With DFT (r2SCAN), we obtain for LiRhAl2 (Fm-3m) a mean ε2 of the transitions between bands from 800 to 2500 nm of 17.7, a mean absorption of a small sphere in water from 700 to 1350 nm of 2.3 μm² per μm³ and a mean absorption of a small sphere in water from 400 to 700 nm of 32.9 μm² per μm³. Calculations on KZnAs (No. 187) with r²SCAN+rVV10 yield a volume of 25.9 Å³/atom. Experiment gives KZnAs (P63/mmc) a volume of 26.43 Å³/atom (diffraction). With DFT (r2SCAN), we obtain for Pb2YSbO6 (No. 225) an electron effective mass of 0.33 m_e. Calculations on PbSb2O6-type SrSb2O6 with r²SCAN+rVV10 yield a formation energy of -2.14 eV/atom. With AMSET (r²SCAN's bands fitted to HSE06's, with spin-orbit coupling), we obtain for CuAlI4 (No. 82) (temperature: 300, bands: hse06, carriers: holes, doping: 19) a share of polar phonons in the pure crystal's scattering of holes at 300 K of 93 %, a rate at which polar phonons scatter holes in the pure crystal at 300 K of 96.2 per ps and a Seebeck coefficient with 10¹⁹ holes per cm³ at 300 K by AMSET of 385 μV/K. Calculations on (NF4)(HF2) (I-4m2) with the Bethe-Salpeter equation for an X-ray absorption spectrum (on r²SCAN's bands) yield a cross-section at the first peak of the N K edge by the Bethe-Salpeter equation of 29.819 Mb. Calculations on ThAl2 (P6/mmm) with DFT (r2SCAN) yield a phonon-limited resistivity at 300 K along the best direction in r2SCAN of 16.71 μΩ cm, a ratio of the highest to the lowest resistivity by direction in r2SCAN of 1.49, a phonon-limited resistivity at 77 K by Ziman's formula in r2SCAN of 2.77 μΩ cm, a rise of the phonon-limited resistivity with temperature at 300 K in r2SCAN of 0.38 % per K, a Drude lifetime of the electrons at 300 K of 57.6 fs and a plasma energy in r2SCAN of 2.13 eV. With r²SCAN, of the electrons alone, at long wavelengths, we obtain for KSCN (No. 31) a refractive index of 1.547 and a birefringence of 0.198. In the lab, KSCN (Pbcm) shows a refractive index of 1.66 (at 589 nm). Calculations on LiBiSe2 (No. 141) with hybrid DFT (HSE06) yield a calculated least direct gap of 1.02 eV. With DFT (r2SCAN), we obtain for aluminogermanate sodalite Li4Al3Ge3O12Cl a magnetic moment of 0.00 μB/atom. Calculations on Na2Sr2N (No. 164) (wavelength: 633, thickness: 10) with r²SCAN+rVV10 yield a yellowness b* of 28, a chroma C* of 28, a share of sunlight that a flat surface absorbs of 39 %, a transmittance of daylight through a film 10 nm thick of 76 %, a width of the hyperbolic range of photon energy of 0.24 eV and a contrast of the reflectance between polarisations at 633 nm of 24 points. With DFT (r2SCAN), we obtain for CrBeP4 (No. 10) a density of 3.60 g/cm³, an energy above competing phases of 247 meV/atom, a cohesive energy of 3.64 eV/atom and a states at Fermi level of 0.31 per eV per atom.